BrLi, 2D slab by HSE06@PBE → calculated electronic band gap 6.5 eV
KS2Y (R-3m) by PBEsol → calculated electronic band gap 2.2 eV; vs experiment: KS2Y (R-3m): band gap = 4.01 eV (doped, band edge in photoluminescence excitation)
fluorite-type SiO2 (Fm-3m) by PBE → calculated electronic band gap 1.8 eV; vs experiment: SiO2 (amorphous, fused silica): band gap = 9.0 eV (298 K)
Al7N8Y (P4/mmm), at 3 gigapascals by PBEsol → calculated electronic band gap 0.2 eV
rock-salt PbTe by r2SCAN → calculated electronic band gap 1.1 eV; vs experiment: band gap = 0.31 eV (direct)
NdS (Fm-3m) by LDA → calculated electronic band gap 0.0 eV; vs experiment: band gap = 0 eV (NaCl type, a metal, no gap)
cubic perovskite Br3CdCs (Pm-3m) by PBEsol → calculated electronic band gap 0.7 eV; vs experiment: Br3CdCs (P63/mmc): optical gap = 4.1 eV (experimental value quoted from earlier work)
8H-SiC (P63mc), -0.5% uniaxial strain along [1-100] by HSE06@PBE → calculated electronic band gap 2.6 eV; vs experiment: unstrained SiC (8H, P63mc): band gap = 2.86 eV (indirect, exciton gap)
O5W2 (Cmmm) by LDA → calculated electronic band gap 0.0 eV
ZB AsGa, uniaxial strain ∥ [110]: +4.5%, transverse dimensions constant by HSE06 → calculated electronic band gap 0.6 eV; vs experiment: unstrained AsGa (cubic, F-43m): band gap = 1.4 eV (298 K)
Hf2ZrSnO8 (Cmmm), at 3 GPa by HSE06@PBE → calculated electronic band gap 4.6 eV
BiPPt2Sr (I4mm) by MS2 → calculated electronic band gap 0.0 eV
Cd2GaIn3O8 (R-3m), in the unit cell of Zn2GaIn3O8 by HSE06@PBE → calculated electronic band gap 2.9 eV
Pb2STe (R-3m), +3% isotropic strain within the (0001) plane by PBE0 → calculated electronic band gap 1.5 eV
T-phase AgNbO3, -1% isotropic strain within the (001) plane by PBEsol → calculated electronic band gap 0.8 eV; vs experiment: unstrained AgNbO3 (Pbcm): band gap = 2.8 eV (polycrystal, UV-vis absorption)
Ag (R-3m), at 4 gigapascals by LDA → calculated electronic band gap 0.0 eV; vs experiment: Ag (Fm-3m) at ambient pressure: band gap = 0 eV (a metal, no gap)
GePd2Pt2Si3 (Pm), at 15 gigapascals by r2SCAN → calculated electronic band gap 0.0 eV
HfO2 (P42/nmc), at 4 GPa by HSE06@PBE → calculated electronic band gap 6.4 eV; vs experiment: HfO2 (amorphous) at ambient pressure: band gap = 5.7 eV (electron energy loss spectroscopy)
O8SiSn3 (Cmmm), +2% isotropic strain within the (100) plane by PBE0@PBE → calculated electronic band gap 3.2 eV
GaN2Sc (P3m1), in the unit cell of ScAlN2 by PBE0 → calculated electronic band gap 4.2 eV
AlGa2P3 (I-4m2) by PBE → calculated electronic band gap 1.7 eV
MgO6Sr2Te (P4/mmm), P4/mmm ordering, 67% unlike pairs by r2SCAN+D4+SOC → calculated electronic band gap 1.7 eV
S3Se5W4 (P3m1) by HSE06@PBE → calculated electronic band gap 1.1 eV
O3SrTi (P4mm) by mBJ → calculated electronic band gap 2.9 eV; vs experiment: O3SrTi (Pm-3m): band gap = 3.2 eV (298 K)